DFT results

formula  symmetry  case  theory  remark  highest optical phonon frequency at Γ [cm⁻¹]  experimental value
CrMoN2  P4/mmm, No. 123  -  MACE-MPA-0 (machine-learned potential)  without LO-TO splitting  348  -
TlGaS2 (thallium gallium sulfide)  I4/mcm, No. 140  -  LDA  without LO-TO splitting  390  -
Rb2Ca2Cl5Br  Cmmm  -  PET-MAD-S 1.6+D3(BJ) (machine-learned potential)  without LO-TO splitting  299  -
ZnTe  F-43m  -  PBEsol  without LO-TO splitting  184  highest zone-centre phonon = 177 cm⁻¹ (zinc blende, single crystal, 300 K, off-resonance Raman)
L10 NiPt  -  -  LDA  without LO-TO splitting  263  -
MnNiF4  Cmmm  -  PBEsol  without LO-TO splitting  441  -
MgIn  P4/mmm, No. 123  +2% biaxial strain in the (110) plane  PET-OMat-S (machine-learned potential)  doubtful: it relaxed to a cell whose proportions differ from the given one's by over 8%; without LO-TO splitting  180  -
rock-salt GaN  Fm-3m  -  GFN1-xTB (tight binding)  without LO-TO splitting  93  GaN (F-43m): highest zone-centre phonon = 552 cm⁻¹
2H delafossite silver cobaltite  -  +2.25% biaxial strain in the (0001) plane, other dimensions held  r²SCAN  without LO-TO splitting  650  -
cooperite (platinum monosulfide)  -  -  LDA  without LO-TO splitting  486  -
ordered KI0.5Br0.5  P4/mmm, No. 123  -  r2SCAN+D4  without LO-TO splitting  142  -
MoS2 (molybdenum(IV) sulfide)  -  two-dimensional crystal, +1.2% biaxial strain in its plane  LDA  without LO-TO splitting  473  -
H2CdO2  -  two-dimensional crystal  PET-OMat-S (machine-learned potential)  without LO-TO splitting  3788  -
NbZr2O6  Immm, No. 71  -  PBE  without LO-TO splitting  618  -
NaCuSe  P4/nmm, No. 129  -  PET-MAD-S 1.6+D3(BJ) (machine-learned potential)  without LO-TO splitting  198  -
nickeline (nickel monoarsenide)  -  -  SevenNet-0 (machine-learned potential)  without LO-TO splitting  199  -
InScAl2N4  R-3m, No. 166  -  PET-OMat-S (machine-learned potential)  without LO-TO splitting  695  -
In2YAlN4  I-4, No. 82  -  MACE-MPA-0 (machine-learned potential)  without LO-TO splitting  610  -
cubic vanadium monocarbide  -  at 6 GPa  LDA  without LO-TO splitting  604  -
Sr2TiMnO6  P4/mmm  -  MACE-MPA-0 (machine-learned potential)  without LO-TO splitting  659  -
CoMnCS  Pmn21  -  MACE-MPA-0 (machine-learned potential)  doubtful: it relaxed to a cell whose proportions differ from the given one's by over 8%; without LO-TO splitting  452  -
LiOH (anhydrous lithium hydroxide)  P4/nmm, No. 129  -2.4% uniaxial strain along [110], other dimensions held  PBE+D3(BJ)  without LO-TO splitting  3787  unstrained LiOH (P4/nmm): highest zone-centre phonon = 3678 cm⁻¹ (powder, infrared absorption)
Au3Zn  Pm-3m, No. 221  -  PBE  without LO-TO splitting  138  -
Sr2TiNbO6  P4/mmm, No. 123  -  r²SCAN  without LO-TO splitting  740  -
CaF2-type nickel disilicide  -  at 16 GPa  PET-MAD-S 1.6 (machine-learned potential)  without LO-TO splitting  387  -
CdHg3STe3  Pmm2  -  Stillinger-Weber (force field)  without LO-TO splitting  326  -
ScIn7N8  C2/m  -  PET-OMat-S (machine-learned potential)  without LO-TO splitting  533  -
GaTe (gallium(II) telluride)  -  two-dimensional crystal, -2.4% biaxial strain in its plane  MACE-MPA-0 (machine-learned potential)  without LO-TO splitting  247  -
zincblende cadmium(II) selenide  F-43m, No. 216  -  MACE-MPA-0 (machine-learned potential)  without LO-TO splitting  146  zone-centre TO phonon = 169 cm⁻¹ (zincblende, 300 K)
Al3As2Sb  Imm2  +2% uniaxial strain along [010]  MACE-MPA-0 (machine-learned potential)  without LO-TO splitting  318  -
δ-hafnium mononitride  -  +2.4% biaxial strain in the (001) plane  optB88-vdW  without LO-TO splitting  512  -
HfTa3C4  Pm-3m, No. 221  +3% biaxial strain in the (111) plane  r²SCAN  without LO-TO splitting  627  -